MoCr$_2$AlC$_2$ (P6$_3$/mmc)
functional: r2SCAN
magnetic moment: 0.64 μB/atom

UPt (Cmcm), +1.2% (001) biaxial strain
functional: PBEsol
remark: doubtful: a label or description may not fit the structure that was computed
volume: 20.3 Å³/atom
experimental value: unstrained UPt (Cmcm): volume = 21.93 Å³/atom (diffraction)